DFT results

* Ga2GeS4 (space group No. 3): r2SCAN+rVV10 net magnetic moment 0.00 μB per atom
* ordered Ba0.5Sr0.5S (space group No. 166): r2SCAN net magnetic moment 0.00 μB per atom
* BaPaNi2P2 (space group P-3m1), wavelength: 633, thickness: 10: r2SCAN, from the optical spectrum plasma energy of the free electrons 1.87 eV
* c-Na3SbS4: r2SCAN formation energy -0.94 eV per atom
* InCl (space group No. 129): r2SCAN+rVV10 density-of-states mass of the electrons 1.14 mₑ, electron mass in the lightest direction 0.36 mₑ, electron mass in the heaviest direction 0.45 mₑ, electrons' distance to the next band at their edge 1.15 eV, density-of-states mass of the holes 2.04 mₑ, hole mass in the lightest direction 0.66 mₑ
* LiZrIn2 (space group P4/mmm): r2SCAN net magnetic moment 0.00 μB per atom
* AgTaF6 (space group R-3): r2SCAN density 6.21 g/cm³, cohesive energy 4.96 eV/atom
* PdIn2Te3 (space group No. 166): linear response in r2SCAN electron-phonon coupling λ in r2SCAN 1.03
* In2Se3 (space group No. 160): HSE06+D3 formation energy -0.63 eV per atom [lab value: formation enthalpy -275.8 kJ/mol (recommended value from an assessment of experiments)]
* Th3C2As (space group No. 164), wavelength: 633, thickness: 10: PBEsol, from the optical spectrum plasma energy of the free electrons 3.00 eV
* ordered K0.5Na0.5IO3 (space group No. 7): DD-r2SCANH with spin-orbit coupling excess of the least direct gap over the band gap by DD-r2SCANH 0.00 eV
* CaSeBr (space group P21/c): an independent-particle absorption spectrum (r2SCAN, shifted to HSE06's gap) electronic permittivity by independent particles 7.72, long-wave birefringence by independent particles 1.055, long-wave refractive index by independent particles 2.78, calculated height of the onset of absorption above the band gap 0.56 eV
* Li2NiAl3 (space group No. 123): PBE formation energy -0.28 eV per atom
* ScNb2C2P (space group No. 194): r2SCAN density 5.99 g/cm³, energy above competing phases 117 meV/atom, cohesive energy 6.79 eV/atom, states at Fermi level 0.17 per eV per atom
* LiScMg2Si2 (space group No. 115): HSE06 calculated band gap 0.91 eV
* ScI3Cl2 (space group No. 12): derived from perturbation theory for the dielectric response (r2SCAN) largest principal refractive index 2.03, largest principal Born charge of Sc 4.15 e